Computed values

According to rVV10, AgHSe (space group Aem2, orthorhombic) has a volume per atom of 20.7 Å3/atom.
At the PET-MAD-S 1.6 (machine-learned potential) level, PtPd2In (space group P4/mmm, tetragonal) shows a volume per atom of 16.0 Å3/atom.
According to r2SCAN, Ca2PtB (space group R3m, rhombohedral) has a volume per atom of 23.5 Å3/atom.
At the PET-MAD-S 1.6 (machine-learned potential) level, Cd2HgS3 (space group P6_3mc, hexagonal) shows a volume per atom of 25.6 Å3/atom.
At the BEEF-vdW level, AgAlSnSe4 (space group I-4, tetragonal) shows a volume per atom of 28.9 Å3/atom.
According to vdW-DF3-opt2, Ir6SiGe (space group I-42m, tetragonal) has a volume per atom of 14.1 Å3/atom.
According to r2SCAN+rVV10, MnFe2Co3 (space group P4/mmm) has a volume per atom of 11.4 Å3/atom.
At the rev-vdW-DF2 level, WPt2Ni (space group I4/mmm) shows a volume per atom of 14.1 Å3/atom.
According to optB88-vdW, ZnSiAs2 (space group R3m) has a volume per atom of 22.9 Å3/atom.
According to HSE06+D3(BJ), CuSiO3 (space group Pmma) (+0.5% biaxial strain in the (001) plane) (remark: not the ground state) has a volume per atom of 11.2 Å3/atom. Measurements on unstrained CuSiO3 (R-3) find a volume of 15.50 Å³/atom (diffraction).
At the r2SCAN level, rock-salt SnSb shows a volume per atom of 28.9 Å3/atom. Experiment gives it a volume of 28.79 Å³/atom (diffraction).
According to PBEsol, Pb3O4 (space group Pbam, orthorhombic) (-1.5% (100) biaxial strain) has a volume per atom of 16.2 Å3/atom. Experiment gives unstrained Pb3O4 (P42/mbc) a volume of 18.20 Å³/atom (293 K, diffraction).
According to HSE06, B2 MnRh has a volume per atom of 14.7 Å3/atom. Experimentally, it has a volume of 14.20 Å³/atom (diffraction).
According to HSE06, TiWZn4 (space group F-43m, cubic) has a volume per atom of 14.2 Å3/atom.
At the HISS level, BaCdIn3 (space group I-4m2, tetragonal) (+2% strain applied along the [100] axis) shows a volume per atom of 29.6 Å3/atom.
At the HSE06 level, AlIn2GaPSb3 (space group Pm, monoclinic) shows a volume per atom of 29.7 Å3/atom.